Simulation summary

formula	space group	system	experimental value	method	remark	top optical phonon [cm-1]
Y<sub>3</sub>As<sub>2</sub>Bi	P-3m1, No. 164	(0001) in-plane biaxial strain of -1.6%	-	DFT-HSE06	without LO-TO splitting	211
GeNH<sub>6</sub>F	R3m, No. 160	-	-	vdW-DF3-opt1	without LO-TO splitting	2869
Y<sub>3</sub>InN	Pm-3m, No. 221	+2.25% (001) biaxial strain, out-of-plane dimension fixed	-	PET-OMat-S (machine-learned potential)	without LO-TO splitting	394
LaCuO	P4/nmm, No. 129	at the lattice parameters of LaAuO	-	HISS	without LO-TO splitting	455
ordered Mg<sub>0.8</sub>Zn<sub>0.2</sub>O	Immm, No. 71	(010) in-plane biaxial strain of -2%	-	DFT-PBEsol	without LO-TO splitting	645
MnHgS2	Pmc21	-	-	DFT-PBEsol	not the ground state; without LO-TO splitting	303
Rh<sub>4</sub>Ni	I4/m, No. 87	at a pressure of 5 GPa	-	DFT-HSE06	without LO-TO splitting	233
Co<sub>4</sub>Cu<sub>5</sub>	I4/mmm, No. 139	at the lattice parameters of Co<sub>4</sub>Pt<sub>5</sub>	-	EAM (force field)	without LO-TO splitting	193
ordered CdGeAs<sub>0.5</sub>P<sub>1.5</sub>	C2, No. 5	[100] axis strained uniaxially by +1%	-	DFT-PBEsol	without LO-TO splitting	366
Cu3Ni3Sn2	Fmmm	+3% biaxial strain in the (100) plane, other dimensions held	-	PET-OMat-S (machine-learned potential)	without LO-TO splitting	212
delafossite AgInO<sub>2</sub>	-	-	highest zone-centre phonon = 614 cm⁻¹ (3-layer polytype, powder, Raman)	HSEsol	without LO-TO splitting	638
Ti3Cu	Immm	-	-	DFT-PBEsol	without LO-TO splitting	291
KYS2	R-3m	-	-	DFT-r2SCAN	without LO-TO splitting	274
Ag<sub>2</sub>CuSbTe<sub>4</sub>	I-42m, No. 121	-	-	DFT-r2SCAN	without LO-TO splitting	170
MoPtCu	P-6m2, No. 187	-	-	PET-OMAD-S (machine-learned potential)	without LO-TO splitting	263
KSrRhF<sub>6</sub>	P312, No. 149	(11-20) in-plane biaxial strain of +1%	-	DFT-r2SCAN	without LO-TO splitting	525
ordered Mg<sub>0.2</sub>Cd<sub>0.8</sub>S<sub>0.2</sub>Se<sub>0.8</sub>	Imm2, No. 44	-	-	PET-OMAD-S (machine-learned potential)	without LO-TO splitting	324
SrZnP	C2/m, No. 12	at the lattice parameters of CaZnP	-	DFT-r2SCAN	without LO-TO splitting	319
Hf<sub>2</sub>TiSiC<sub>4</sub>	P3m1, No. 156	-	-	SevenNet-l3i5 (machine-learned potential)	without LO-TO splitting	794
BeCuAgGeS<sub>4</sub>	I-4, No. 82	-	-	DFT-PBEsol	without LO-TO splitting	543
ZnWO<sub>4</sub>	I4<sub>1</sub>/a, No. 88	-	ZnWO4 (wolframite, P2/c): highest zone-centre phonon = 906.9 cm⁻¹ (298 K, highest Raman-active mode, Ag; infrared modes not listed, Raman spectroscopy)	DFT-r2SCAN	without LO-TO splitting	900
Rh2O3(II)-type In<sub>2</sub>O<sub>3</sub>	-	(010) in-plane biaxial strain of -3%	unstrained In2O3 (cubic bixbyite, Ia-3): highest zone-centre phonon = 628 cm⁻¹ (powder, 300 K, Raman scattering)	PBE0-1/3	without LO-TO splitting	677
BaInGa<sub>3</sub>	I-4m2, No. 119	+3% (001) biaxial strain, out-of-plane dimension fixed	-	DFT-PBEsol	without LO-TO splitting	186
TaVGe	I4/mmm, No. 139	-	-	MACE-MPA-0 (machine-learned potential)	without LO-TO splitting	291